| formula | space group | case | method | calculated E_gap [eV] | expt. |
|---|---|---|---|---|---|
| CuAl | #123 | - | r2SCAN | 0.00 | CuAl (C2/m): band gap 0 eV (metallic, no gap) |
| YAlN2 | #156 | +2% biaxial strain in the (0001) plane, other dimensions held | GW (G₀W₀@PBEsol) | 2.63 | - |
| tetragonal LiInO2 | - | -1% biaxial strain in the (001) plane | HSE06@PBE | 3.29 | unstrained LiInO2 (tetragonal, I41/amd): band gap 4.0 eV (powder, UV-vis diffuse reflectance) |
| Li2CN2 | #139 | +1.8% shear strain between [100] and [001] | HSE06@PBE | 4.83 | - |
| rock-salt SrS | #225 | +3.6% biaxial strain in the (001) plane, other dimensions held | GW (G₀W₀@LDA) | 4.13 | unstrained SrS (Fm-3m): band gap 4.1 eV (298 K) |
| cubic GaP | - | -1% biaxial strain in the (111) plane | HSE06 | 2.20 | unstrained GaP (F-43m): band gap 2.26 eV (300 K) |
| Sr | #225 | - | SCAN | 0.00 | band gap 0 eV (fcc, a metal, no gap) |
| sphalerite (ZnS) | - | -1.6% uniaxial strain along [111] | HSE06 | 3.43 | unstrained ZnS (F-43m): band gap 3.7 eV (295 K, optical transmission) |
| zinc-blende InP | #216 | +1.5% biaxial strain in the (111) plane | PBEsol | 0.35 | unstrained InP (F-43m): band gap 1.34 eV (298 K) |
| MgCdS2 | P3m1 | - | PBE0@PBE | 3.69 | - |
| Rh2CuAl | #123 | - | LDA | 0.00 | - |
| ZB GaAs | - | - | HSE06@PBE | 1.25 | band gap 1.43 eV (bulk) |
| MgZnSSe | P3m1 | at 3 GPa | revPBE | 1.94 | - |
| B1 NbC | - | +1.6% biaxial strain in the (111) plane, other dimensions held | r2SCAN | 0.00 | unstrained NbC (Fm-3m): band gap 0 eV (a metal, no gap) |
| W2NiB2 | #71 | - | r2SCAN | 0.00 | - |
| B3 BeTe | - | +1% uniaxial strain along [111], other dimensions held | GW (G₀W₀@PBEsol) | 2.69 | unstrained BeTe (zinc blende, F-43m): band gap 2.8 eV (300 K, indirect, optical reflection) |
| zinc-blende SiGe | F-43m | - | GW (G₀W₀@PBE) | 1.01 | Si0.5Ge0.5 (alloy, amorphous): optical gap 1.45 eV (film, hydrogenated a-Si,Ge:H, about 50 at.% Ge, glow discharge, Tauc plot) |
| Cs2SnBr2Cl4 | I4/mmm | - | HSEsol | 3.22 | - |
| zinc-blende SnGe | - | - | r2SCAN | 0.00 | - |
| rock-salt LiBr | #225 | - | GW (G₀W₀@PBEsol) | 7.36 | band gap 7.6 eV |
| 9R Li | - | +1.12% shear strain between [11-20] and [0001] | revPBE | 0.00 | unstrained Li (R-3m): band gap 0 eV (a metal, no gap) |
| TaRuN | #129 | - | r2SCAN | 0.00 | - |
| YGaN2 | P-4m2 | - | HSE06 | 1.64 | - |
| MgZnO2 | #156 | +1.5% uniaxial strain along [0001] | HSE06@PBE | 3.54 | Mg0.5Zn0.5O (alloy): band gap 4.5 eV (film) |
| Mg3NF3 | #221 | +2.4% biaxial strain in the (111) plane | HSE06@PBE | 4.85 | - |
| AlBAs2 | #160 | +1.6% biaxial strain in the (0001) plane | GLLB-SC | 0.73 | - |
| rock-salt ZnO | #225 | at 3 GPa | r2SCAN | 1.65 | ZnO (hexagonal) at ambient pressure: band gap 3.3 eV (298 K, direct, approximate) |
| rutile MgF2 | P42/mnm | at 3 GPa | LDA | 7.01 | MgF2 (P42/mnm) at ambient pressure: band gap 12.4 eV (reflectance) |
| GaBAs2 | #160 | +2.4% biaxial strain in the (0001) plane, other dimensions held | PBE0@PBE | 1.46 | - |
| CaBe2P2 | P-3m1 | - | r2SCAN | 1.02 | - |
| GaAl2P3 | #119 | on the lattice of GaAl2As3 | HSE06@PBE | 2.35 | - |
| SnSiO4 | #65 | - | HSE06@PBE | 4.04 | - |